Calculated properties

| compound | symmetry | system | method | remark | result | expt. |
|---|---|---|---|---|---|---|
| trigonal CsNaMg2Sb2 | P-3m1, trigonal | - | HSE06 hybrid DFT | - | heat of formation -0.60 eV atom⁻¹ | - |
| tetragonal Cs2MgGeTe4 | I-42m, tetragonal | - | r2SCAN meta-GGA | - | calculated density 4.634 g cm⁻³; mean NN distance 2.913 Å; a-axis lattice constant 9.224 Å; length of lattice vector c 7.355 Å; average distance from the Cs site to its 10 nearest neighbors 3.893 Å | - |
| trigonal Hf2TiTe6 | P-3m1, trigonal | - | r2SCAN+D3(BJ) | - | density of electronic states g(E) within roughly 0.2 eV on either side of the Fermi level 0.302 states/eV per atom | - |
| L12 Ni3Fe | - | uniaxial strain ε = -3% along [110] | r2SCAN+rVV10 | - | cell volume per atom 10.6 Å³ per atom | unstrained Ni3Fe (Pm-3m): volume 11.14 Å³/atom (diffraction) |
| trigonal V2SiMoC4 | P3m1, trigonal | under biaxial strain of -1% in the (0001) plane | PET-MAD-S 1.6 (machine-learned potential) | - | min. optical phonon freq. at Γ (imag. as negative) 83.53 cm^-1 | - |
| hexagonal Ni3In2Bi | P-6m2, hexagonal | - | DFT-LDA | doubtful: it includes the strain energy of another functional's geometry | heat of formation -0.14 eV atom⁻¹ | - |
| AgP3O6 | P2/m | - | DFT (PBEsol) | - | theoretical band gap 1.02 eV | - |
| rock-salt baria | Fm-3m, cubic | under biaxial strain of -1.2% in the (001) plane | DFT (PBEsol) | - | strain energy 2.911 meV/atom; mean in-plane stress (negative in compression) -1.937 GPa | - |
| hexagonal Ag6InSb | P-6m2, hexagonal | - | PET-OMat-S (machine-learned potential) | - | min. optical phonon freq. at Γ (imag. as negative) 39.81 cm^-1 | - |
| orthorhombic SrPbTi2O6 | Pmm2, orthorhombic | cell parameters taken from CaPbTi2O6 | HSE06+BSE | - | E_b (lowest direct exciton) 0.497 eV; energy of the first bright exciton 4.051 eV; n_BSE(589 nm) 2.308 | Pb0.5Sr0.5TiO3 (alloy): refractive index 2.27 (film, at 532 nm) |
| trigonal Ca2SrO3 | P-3m1, trigonal | - | DFT-LDA | without LO-TO splitting | highest optical phonon frequency at Γ 509 cm^-1 | - |
| monoclinic AsSO3F | P21/m, monoclinic | - | GW (G₀W₀@HSE06) | - | theoretical smallest direct gap 7.146 eV | - |
| LuScB2O6 | R-3 | -1% uniaxial strain along [0001] | PET-OMat-S (machine-learned potential) | without LO-TO splitting | highest optical phonon frequency at Γ 1200 cm^-1 | - |
| BaNiGa | P-6m2 | - | r2SCAN meta-GGA | - | density of electronic states g(E) within roughly 0.2 eV on either side of the Fermi level 0.988 states/eV per atom; average Fermi velocity 3.395 10⁵ m/s; polarization-averaged intraband plasma energy 4.125 eV; in-plane Drude plasma frequency 4.666 eV; Drude plasma energy ħω_p along the c axis 2.736 eV; ⟨ρλ⟩ (orientational average) 12.05 10⁻¹⁶ Ω m² | - |
| rock-salt ZnO | Fm-3m | +1% uniaxial strain along [001] | DFT-LDA | - | theoretical band gap 1.05 eV | unstrained ZnO (P63mc): band gap 3.28 eV (powder, 300 K, photoluminescence) |
| MgMoN2 | P63/mmc | -1% uniaxial strain along [0001] | vdW-DF-C09 | - | theoretical smallest direct gap 1.606 eV | - |